{"formula": "CoNiAl2", "sg": "P21", "case": "(001) surface, 4.6 Å film", "xc": "DFT-PBE", "work function [eV]": 4.47}
{"formula": "trigonal Co2NiSi6", "sg": "P-3m1, no. 164", "case": "(11-20) face, slab thickness = 3.8 Å", "xc": "DFT-PBEsol", "surface energy [J/m2]": 1.78}
{"formula": "Cd4TeS3", "sg": "P-43m", "xc": "DFT-PBE", "volume [Å³/atom]": 28.4}
{"formula": "Rh3Si2", "case": "(0001)-cut slab, ~10 Å thick, outermost Rh replaced by Pt", "xc": "rSCAN", "computed band gap [eV]": 0.00}
{"formula": "VW2", "case": "(001)-cut slab, parent-cubic {110} orientation, thickness of about 13 Å, with replacement of the outermost tungsten by rhenium", "xc": "DFT-r2SCAN", "density of states within about 0.2 eV of the Fermi level [states/eV per atom]": 0.559}
{"formula": "monoclinic Zr5C2N3", "sg": "C2/m, no. 12", "case": "(100) face, slab thickness = 10.9 Å", "xc": "DFT-r2SCAN", "density of states within about 0.2 eV of the Fermi level [states/eV per atom]": 0.282}
{"formula": "triclinic La3SiI5", "sg": "P-1, no. 2", "case": "(001) face, slab thickness = 9.1 Å", "xc": "PBEsol+D3", "electron affinity [eV]": 3.49}
{"formula": "zinc-blende cadmium telluride", "case": "(110) face, slab thickness = 11.7 Å", "xc": "LAK", "ionization energy [eV]": 5.50, "measured": "ionisation energy 5.8 eV ((110) face)"}